Calculated properties

We ran SCAN on ScTaH$_{2}$ (scandium tantalum hydride) [Pmmm] and found that its DOS within ~0.2 eV of E$_{F}$ is 0.308 states/eV per atom and its ⟨v$_{F}$⟩ is 3.974 10⁵ m/s. We ran rev-vdW-DF2 on a 2D form of PbSnSe$_{3}$ (lead tin selenide) (+2.4% in-plane uniaxial strain perpendicular to the shortest lattice vector) and found that its DOS within ~0.2 eV of E$_{F}$ is 0.376 states/eV per atom, its total energy per atom referenced to zero strain is 2.395 meV atom⁻¹ and its uniaxial membrane stress (negative in compression) is 1.131 N/m. When MoSi2 (I4/mmm) is measured, the shear modulus is 191 GPa, the Young's modulus is 407 GPa (ceramic, sintered) and the Poisson's ratio is 0.165 (tetragonal). When α-moly disilicide is calculated with WC, the DOS within ~0.2 eV of E$_{F}$ is 0.087 states/eV per atom, the Voigt–Reuss–Hill shear modulus is 186.2 GPa, the Hill Young's modulus E$_{H}$ is 431.4 GPa, the ΔE relative to P6222 is -27.19 meV atom⁻¹, the Poisson's ratio from the Hill-averaged bulk and shear moduli is 0.159 and the polycrystalline P-wave velocity is 8.560 km s⁻¹. We ran PBE on Ag$_{4}$AsI [I4/mmm] (using the Na$_{4}$AsI cell parameters) and found that its DOS within ~0.2 eV of E$_{F}$ is 0.317 states/eV per atom. We ran SCAN on Hf2ZrCN2 [I4mm] and found that its DOS within ~0.2 eV of E$_{F}$ is 0.229 states/eV per atom. Experimentally, Co (cubic close-packed (fcc), nanocrystalline, Fm-3m) has an ordered moment of 1.8 μB (film, 21.6 nm, for Co, 300 K, SQUID magnetometry). We ran PW91 on Co [Fm-3m] and found that its DOS within ~0.2 eV of E$_{F}$ is 1.190 states/eV per atom, its ⟨v$_{F}$⟩ is 3.691 10⁵ m/s, its spin polarization near the Fermi level is -73.75 % and its maximum local spin moment is 1.715 μ_B. We ran LDA on a sheet of Ga2SeTe2 (on the lattice of Sb2SeTe2) and found that its DOS within ~0.2 eV of E$_{F}$ is 0.680 states/eV per atom. We ran PBEsol on ZrHfN2 [P4/mmm] and found that its DOS within ~0.2 eV of E$_{F}$ is 0.318 states/eV per atom and its ⟨v$_{F}$⟩ is 9.868 10⁵ m/s. When B1 aluminium arsenide is calculated with RPBE, the DOS within ~0.2 eV of E$_{F}$ is 0.426 states/eV per atom and the ⟨v$_{F}$⟩ is 7.303 10⁵ m/s. When MoWRu$_{4}$Co$_{2}$ intermetallic [P-6m2] ((0001) in-plane biaxial strain of -2%) is calculated with PBE, the DOS within ~0.2 eV of E$_{F}$ is 1.107 states/eV per atom, the spin polarization near the Fermi level is 0.75 %, the maximum local spin moment is 1.294 μ_B, the total energy per atom referenced to zero strain is 18.78 meV atom⁻¹ and the mean in-plane stress (negative in compression) is -11.28 GPa. We ran LDA on Bi (elemental bismuth) [P4/nmm] (at p = 4.5 GPa) and found that its DOS within ~0.2 eV of E$_{F}$ is 0.504 states/eV per atom and its ⟨v$_{F}$⟩ is 14.38 10⁵ m/s. We ran PBE on VNbCSi [R3m] (-1% biaxial strain in the (0001) plane) and found that its DOS within ~0.2 eV of E$_{F}$ is 0.931 states/eV per atom, its ⟨v$_{F}$⟩ is 3.371 10⁵ m/s, its total energy per atom referenced to zero strain is 2.209 meV atom⁻¹ and its mean in-plane stress (negative in compression) is -2.443 GPa. When PtNiAl$_{3}$ intermetallic [P3m1] (at p = 8 GPa) is calculated with r2SCAN, the DOS within ~0.2 eV of E$_{F}$ is 0.185 states/eV per atom. We ran PBE on CoIr$_{2}$RuSi$_{4}$ (cobalt iridium ruthenium silicide) [Pm] (at p = 12 GPa) and found that its DOS within ~0.2 eV of E$_{F}$ is 0.264 states/eV per atom, its spin polarization near the Fermi level is -30.00 % and its maximum local spin moment is 0.323 μ_B. We ran r2SCAN on PtAg$_{4}$ intermetallic [Immm] and found that its DOS within ~0.2 eV of E$_{F}$ is 0.294 states/eV per atom. When SnSi$_{4}$C$_{3}$Ge$_{2}$ [R3m] is calculated with LDA, the DOS within ~0.2 eV of E$_{F}$ is 0.186 states/eV per atom. We ran revPBE on Te (tellurium) [C2/m] (remark: doubtful) and found that its DOS within ~0.2 eV of E$_{F}$ is 0.264 states/eV per atom. We ran TPSS on ordered Ta$_{0.5}$Nb$_{0.5}$S$_{2}$ [P-6m2] and found that its DOS within ~0.2 eV of E$_{F}$ is 0.831 states/eV per atom. When AuCu$_{3}$Sn$_{4}$ intermetallic [P2/m] (uniaxial strain ε = +3% along [100]) is calculated with revTPSS (remark: doubtful: the k-mesh, or the interpolation on it, may be too coarse), the DOS within ~0.2 eV of E$_{F}$ is 0.333 states/eV per atom. When Au$_{3}$SbBi$_{2}$ [P3m1] is calculated with LAK, the DOS within ~0.2 eV of E$_{F}$ is 0.548 states/eV per atom. We ran r2SCAN on ordered Zr$_{0.5}$Ti$_{0.5}$Si [P2$_{1}$/m] and found that its DOS within ~0.2 eV of E$_{F}$ is 0.264 states/eV per atom. When AsTe [Fm-3m] ((001) in-plane biaxial strain of +1%) is calculated with rev-vdW-DF2, the DOS within ~0.2 eV of E$_{F}$ is 0.586 states/eV per atom, the ⟨v$_{F}$⟩ is 14.13 10⁵ m/s, the total energy per atom referenced to zero strain is 2.608 meV atom⁻¹ and the mean in-plane stress (negative in compression) is 1.500 GPa. When NbAl [P4/mmm] is calculated with PBE, the DOS within ~0.2 eV of E$_{F}$ is 0.533 states/eV per atom, the ⟨v$_{F}$⟩ is 5.503 10⁵ m/s, the C$_{11}$ is 298.9 GPa, the C$_{12}$ is 40.43 GPa, the C$_{13}$ is 106.4 GPa and the C$_{33}$ is 207.7 GPa. We ran LDA on TiCoIrAl intermetallic [P4mm] (using the TiCoNiAl cell parameters) and found that its DOS within ~0.2 eV of E$_{F}$ is 0.627 states/eV per atom and its ⟨v$_{F}$⟩ is 2.599 10⁵ m/s. We ran LDA on Mn6Cd2CN [P4/mmm] and found that its DOS within ~0.2 eV of E$_{F}$ is 1.085 states/eV per atom, its spin polarization near the Fermi level is -6.53 % and its maximum local spin moment is 2.418 μ_B. When HfWMo2N4 [P3m1] is calculated with r2SCAN, the DOS within ~0.2 eV of E$_{F}$ is 0.347 states/eV per atom. When Sc$_{2}$YN$_{3}$ (scandium yttrium nitride) [P-3m1] ((0001) in-plane biaxial strain of +0.5%) is calculated with LDA, the DOS within ~0.2 eV of E$_{F}$ is 0.030 states/eV per atom. We ran PBE on HfIr$_{2}$NiSi$_{4}$ (hafnium iridium nickel silicide) [Pm] ((010) in-plane biaxial strain of +1.6%) and found that its DOS within ~0.2 eV of E$_{F}$ is 0.524 states/eV per atom, its total energy per atom referenced to zero strain is 4.691 meV atom⁻¹ and its mean in-plane stress (negative in compression) is 3.154 GPa. We ran revPBE on Ti4O5 [I4/m] (at 3 GPa) and found that its DOS within ~0.2 eV of E$_{F}$ is 0.440 states/eV per atom. When IrPt$_{2}$NiSi$_{4}$ (iridium platinum nickel silicide) [Pm] ((100) in-plane biaxial strain of +3%) is calculated with PBEsol, the DOS within ~0.2 eV of E$_{F}$ is 0.294 states/eV per atom, the total energy per atom referenced to zero strain is 25.90 meV atom⁻¹ and the mean in-plane stress (negative in compression) is 9.153 GPa. When Sn$_{2}$SiC [R3m] is calculated with rVV10, the DOS within ~0.2 eV of E$_{F}$ is 0.456 states/eV per atom and the ⟨v$_{F}$⟩ is 6.296 10⁵ m/s. When Zn$_{3}$PSb [Pmm2] ((001) in-plane biaxial strain of -1.2%) is calculated with LDA, the DOS within ~0.2 eV of E$_{F}$ is 0.172 states/eV per atom and the mean in-plane stress (negative in compression) is -1.294 GPa.